C4H8N6 (P21/c): theory against experiment

Volume. Calculations give 8.76 Å³/atom with r2SCAN+rVV10. In the lab it is 9.26 Å³/atom (153 K, diffraction) and 9.19 Å³/atom (93 K, diffraction).